Simulation summary

According to B3LYP, zinc-blende SiGe [F-43m] has a theoretical smallest direct gap of 2.384 eV. According to PBE0@PBE, CsAuSe [Cmcm, orthorhombic] (+2.25% biaxial strain in the (001) plane) has a theoretical smallest direct gap of 3.476 eV. According to DFT-HSE06, TiSi<sub>2</sub>O<sub>6</sub> [C222, orthorhombic] (at 3 GPa) has a theoretical smallest direct gap of 6.242 eV. According to HSE06@PBE, h-boron nitride [P6<sub>3</sub>/mmc, hexagonal] has a theoretical smallest direct gap of 4.809 eV. In the lab, BN (hexagonal layered, P63/mmc) shows a smallest direct gap of 6.36 eV (film, 300 K, photocurrent excitation spectroscopy). According to PBE0@PBE, GeSiO<sub>4</sub> [Cc, monoclinic] has a theoretical smallest direct gap of 6.822 eV. At the DFT-HSE06 level, MgZn<sub>7</sub>S<sub>6</sub>Se<sub>2</sub> [P3m1, trigonal] shows a theoretical smallest direct gap of 2.765 eV. According to DFT-PBE, greenockite (cadmium(II) sulfide) (at 3 GPa) has a theoretical smallest direct gap of 1.223 eV. Experimentally, CdS (P63mc) at ambient pressure has a band gap of 2.42 eV. According to DFT-PBE, B1 barium monoselenide (+1.6% biaxial strain in the (001) plane) has a theoretical smallest direct gap of 2.211 eV. Measurements on unstrained BaSe (NaCl type, Fm-3m) find a smallest direct gap of 3.66 eV (single crystal, 2 K, direct gap at X point).